First-principles data

formula	space group	functional	B0 [GPa]	experiment
MnFe2Ge3	Cmmm	r2SCAN meta-GGA	106	-
monoclinic Al5As3S3	Cm	r2SCAN+rVV10	55	-
tetragonal BiIn2Se	I4_1/amd	r2SCAN+rVV10	56	-
Sr2La2MgTi3O12	P1	r2SCAN+rVV10	168	-
TaSb2	C2/m	r2SCAN meta-GGA	109	bulk modulus 131.2 GPa (monoclinic, third-order Birch-Murnaghan fit, high-pressure synchrotron XRD)
orthorhombic Ir7Cr3	Amm2	r2SCAN meta-GGA	276	-
tetragonal Zn2AgCu	P4/mmm	r2SCAN meta-GGA	120	-
C14 Laves phase Zn2Mg	-	r2SCAN meta-GGA	75	bulk modulus 60.2 GPa (single crystal, Hill average of measured single-crystal elastic constants)
ScCu3Al2	P-3m1	r2SCAN meta-GGA	110	-
triclinic Ni3Na2O5	P-1	r2SCAN+U	144	-
Ca2HoTaO6	P21/c	r2SCAN meta-GGA	157	-
orthorhombic GaFeMn14	Cmmm	r2SCAN meta-GGA	86	-
orthorhombic titanium diphosphide	Pnma	r2SCAN meta-GGA	137	-
monoclinic barium trimolybdate	P2_1/c	r2SCAN+U	51	-
orthorhombic Zr2Se	Pnnm	r2SCAN meta-GGA	125	-
Ca2ScRuO6	P21/c	r2SCAN meta-GGA	169	-
orthorhombic V3CaO5	Cmcm	r2SCAN+rVV10	182	-
trigonal FeCu2F9	P-3m1	r2SCAN+U	116	-
trigonal Ti2Pb2K2O7	P-3	r2SCAN meta-GGA	38	-
monoclinic Fe10YSi2	C2/m	r2SCAN meta-GGA	130	-
monoclinic AgPt5Ba12	C2/m	r2SCAN+rVV10	15	-
tetragonal ZnFeMn2N	P4/mmm	r2SCAN meta-GGA	145	-
orthorhombic IrCaB	Pnma	r2SCAN meta-GGA	75	-
cubic Ni6FeGe	Fm-3m	r2SCAN meta-GGA	210	-